Simulation summary

Within rigid-ion Morse (force field), MgGeO3 (C2/m, #12) is found to have a lowest zone-center optical phonon frequency (negative if imaginary) of 112.6 1/cm.
Within GLLB-SC, MgHfN2 (R-3m, #166) (-1% uniaxial strain parallel to [0001]) is found to have a calculated band gap Eg of 2.76 eV.
Within r2SCAN-L, RhSn2 (Fm-3m, #225) is found to have a mean atomic volume of 21.7 Å^3/atom. In experiments on RhSn2 (I4/mcm), the volume is 19.25 Å³/atom (diffraction).
Within DFT-PBEsol, AgSnGaF6 (P312) (at 20 GPa) is found to have a mean atomic volume of 11.8 Å^3/atom.
Fr2Mn2BrCl5 (Amm2, #38) (+0.8% uniaxial strain parallel to [100]) was studied in MVS (remark: not the ground state), where its calculated band gap Eg equals 2.83 eV.
Zn3TeN4 (I-42m) was studied in DFT-HSE06, where its calculated band gap Eg equals 1.71 eV.
Within DFT-PBEsol, HgGaAlSeTe3 (P1) is found to have a polycrystalline transverse sound velocity of 1.718 km/s and a θD from the mean sound velocity of 183.0 K.
Cd2Be3S3Se2 (R3m, #160) was studied in DFT-r2SCAN, where its E_f equals -0.81 eV/atom.
Pt4S2SeOTe4 (Cm, #8) was studied in HSE12, where its calculated band gap Eg equals 0.00 eV.
Within DFT-HSE06, CaPtAsN (P4/nmm, #129) is found to have a calculated band gap Eg of 0.00 eV.
Rb2NaIrCl6 (I4/m, #87) was studied in PET-MAD-S 1.6 (machine-learned potential) (remark: without LO-TO splitting), where its highest-frequency Γ mode without LO–TO splitting equals 349 1/cm.
Within r2SCAN+rVV10, NbCo2Ni (P4/mmm) is found to have a magnetic moment of 0.22 Bohr magnetons per atom.
Within PET-OMAD-S (machine-learned potential), MoTaW4 (Cmmm, #65) is found to have a lowest zone-center optical phonon frequency (negative if imaginary) of 140.6 1/cm.
Sr4YSc7O16 (Pm, #6) (under 2 GPa pressure) was studied in DFT-r2SCAN, where its lowest zone-center optical phonon frequency (negative if imaginary) equals 91.76 1/cm, its ⟨ε∞⟩ equals 4.153 and its mean long-wavelength refractive index equals 2.038.
KAgTiF6 (P312, #149) was studied in DFT-r2SCAN (remark: without LO-TO splitting), where its highest-frequency Γ mode without LO–TO splitting equals 589 1/cm.
Within rigid-ion Morse (force field), Sc4TiO8 (C2/m, #12) (remark: doubtful: it relaxed to a cell whose proportions differ from the given one's by over 8%) is found to have a GH of 56.36 GPa, a Young's modulus (Voigt–Reuss–Hill average) of 147.8 GPa, a Voigt-Reuss-Hill Poisson ratio ν_VRH of 0.311, a polycrystalline longitudinal sound velocity of 7.758 km/s, a polycrystalline transverse sound velocity of 4.059 km/s and a θD from the mean sound velocity of 570.8 K.